Calculated properties

With DFT-r2SCAN, we obtain for Li2GaGe (space group P63/mmc) an energy of formation of -0.22 eV per atom.
With r2SCAN+U, we obtain for monoclinic FePO4 (space group P21/c) a bulk modulus of 58 GPa. Experiment gives FePO4 (P3121) a bulk modulus of 24.2 GPa (high-pressure neutron powder diffraction).
With DFT-PBE, we obtain for tetragonal CsAuI2 (space group #140) an energy of formation of -0.86 eV per atom.
Calculations on hexagonal NaReN2 (space group #187) with DFT-r2SCAN yield a calculated least direct gap of 2.19 eV.
With DFT-r2SCAN, we obtain for monoclinic Ba9Sr40Zn26 (space group #10) a volume of 41.8 Å³ per atom.
With r2SCAN+rVV10, we obtain for tetragonal LaMoSbO6 (space group #113) an energy of formation of -2.46 eV per atom.
Calculations on hexagonal TaSe2 (tantalum(IV) selenide) (space group #194) with DFT-PBE yield a volume of 24.9 Å³ per atom. Experiment gives it a volume of 21.58 Å³/atom (diffraction).
Calculations on monoclinic K3LaBi2 (space group #11) with r2SCAN+rVV10 yield a net moment of 0.00 μB per atom.
With DFT-PBE, we obtain for cubic MgWO4 (magnesium wolframate) (space group #216) a calculated least direct gap of 5.13 eV. Experimentally, MgWO4 (wolframite, P2/c) has a band gap of 4.06 eV (direct, optical absorption).
With DFT-r2SCAN, we obtain for monoclinic Sc2Zr3N6 (space group #12) a volume of 12.8 Å³ per atom.
Calculations on cubic RbNiF3 (space group Pm-3m) with DFT-r2SCAN yield a largest atomic moment of 1.70 μB, a magnetisation of 0.00 T and a lead of parallel spins over the best other order of -100 meV per magnetic atom. Experiment gives RbNiF3 (P63/mmc) a saturation magnetisation of 0.125 T.
With r2SCAN+U, we obtain for tetragonal Co2O(PO4) (space group #91) a volume of 10.9 Å³ per atom.
Calculations on AlCr2SeCl5 (space group Cm) with r2SCAN+rVV10 yield a volume of 23.5 Å³ per atom.
With DFT-r2SCAN, we obtain for rhombohedral SrTeO3 (strontium tellurite) (space group #160) a density of 4.77 g/cm³, an energy above competing phases of 201 meV/atom and a cohesive energy of 4.42 eV/atom. As measured, SrTeO3 (phase not stated) has a density of 4.82 g/cm³.
With r2SCAN+rVV10, we obtain for monoclinic GaIr3Se5 (space group #4) (spin-unpolarized) a density of 10.35 g/cm³ and a cohesive energy of 4.78 eV/atom.
Calculations on CuFeS2 (space group R3m) with DFT-r2SCAN yield a volume of 18.1 Å³ per atom. Experiment gives CuFeS2 (I-42d) a volume of 18.22 Å³/atom (diffraction).